Computed values

crystal	symmetry	method	cell volume per atom [Å3/atom]	experiment
Ca4Ba3H12BrCl	P-6	DFT (r2SCAN)	16.4	-
PaGa3Ba3Ge2O14	P321	DFT (r2SCAN)	15.5	-
GdYSc3GaO12	P1	DFT (r2SCAN)	11.3	-
Pb2ZrO6	P42/mnm	DFT (r2SCAN)	13.7	-
TaLi3Te4	I-42m	r²SCAN+rVV10	31.5	-
TiHf2Sc3C4	C2/m	DFT (r2SCAN)	14.9	-
NaKC2	Pnma	DFT (r2SCAN)	19.0	-
HfLi2N2	P63/mmc	DFT (PBEsol)	9.8	-
K2H3N	Pnna	hybrid DFT (HSE06)	17.0	-
Ga2AsTe	P-3m1	r²SCAN+rVV10	26.6	-
CsNa2Ba2H7	I4/mmm	HSEsol	18.3	-
Nowotny–Juza lithium zinc arsenide	-	DFT (r2SCAN)	17.2	-
KH2S3	P1	r²SCAN+rVV10	20.4	-
GdCsO2	P63/mmc	r²SCANh	19.0	-
TmPS	Pnma	r²SCAN+rVV10	18.8	-
Pm31CaN31S	I4mm	DFT (r2SCAN)	16.8	-
Sn2Ga14In13P27	Pm	r²SCANh	23.1	-
Mg2CaTe3	P63/mmc	r²SCAN+rVV10	28.0	-
Cu4TiS4	P-43m	hybrid DFT (HSE06)	17.8	-
Bi6Pt6RuNa4	Im-3m	r²SCAN+rVV10	20.5	-
dibismuth trimolybdenum dodecaoxide	Pbcn	DFT (r2SCAN)	21.8	Bi2Mo3O12 (P21/c): volume = 14.13 Å³/atom (296 K, diffraction)
RuBa4O6	I4/mmm	DFT (r2SCAN)	17.5	-
Pt4Ni7Te	I4/mmm	DFT (r2SCAN)	14.3	-
ZnPt2Nb	I4/mmm	DFT (r2SCAN)	15.4	-